Computed values

- Tl2TeI6 in P21/c: r2SCAN meta-GGA lattice parameter along the a axis 7.859 Å, unit-cell parameter b 8.567 Å, lattice parameter c 13.714 Å, angle between the a and c axes 124.25 ° [experimental value: a = 7.765, b = 8.174, c = 13.756 Å (X-ray powder diffraction, on the paper's own axes)]
- GdRh$_{2}$Si$_{2}$ in I4/mmm, tetragonal: revPBE+D3 formation energy from the elements -1.2 eV atom⁻¹
- K$_{3}$Ta$_{2}$AsS$_{11}$ in Cc, monoclinic, on the r2SCAN structure: PBE0 calculated band gap E$_{g}$ 3.5 eV [experimental value: optical gap 2.21 eV (powder, electronic absorption spectroscopy)]
- Cs$_{2}$AgVS$_{4}$ in Fddd, orthorhombic: r2SCAN+D3 average volume per atom 31 Å^3/atom [experimental value: volume 30.87 Å³/atom (diffraction)]
- B2 TlBr: r2SCAN-L formation energy from the elements -1.0 eV atom⁻¹ [experimental value: formation enthalpy -173 kJ/mol, or -0.897 eV/atom (CsCl type)]
- CsGdHgSe$_{3}$ in Cmcm, orthorhombic: rev-vdW-DF2 spin contribution to the Gd magnetic moment 6.88 Bohr magnetons
- BaMnF4 in Cmc21: PBE+D3 C33 66.4 GPa, C44 16.9 GPa, C66 20.8 GPa
- åkermanite (Ca$_{2}$MgSi$_{2}$O$_{7}$): HSE06 hybrid DFT (remark: of the electrons alone, at long wavelengths) real part of the refractive index 1.63, n$_{max}$ − n$_{min}$ 0.00885 [experimental value: refractive index 1.63 (akermanite, at 589 nm, single value for birefringent crystal), size of the birefringence 0.008 (åkermanite)]
- filled skutterudite Ru<sub>4</sub>CeSb<sub>12</sub>: HSEsol lattice parameter along the a axis 9.195 Å [experimental value: a = 9.266 Å (X-ray diffraction)]
- LuSi in Cmcm, orthorhombic: AM05 lattice parameter along the a axis 4.097 Å, unit-cell parameter b 10.168 Å, lattice parameter c 3.722 Å [experimental value: a = 4.15, c = 3.75 Å (on the paper's own axes)]
- MnP-type PdGe in Pnma, orthorhombic, on the r2SCAN structure: RPA formation energy from the elements -0.4 eV atom⁻¹
- ferruccite (NaBF$_{4}$): HSE06 hybrid DFT calculated smallest valence-to-conduction band separation at the same k-point 10.48 eV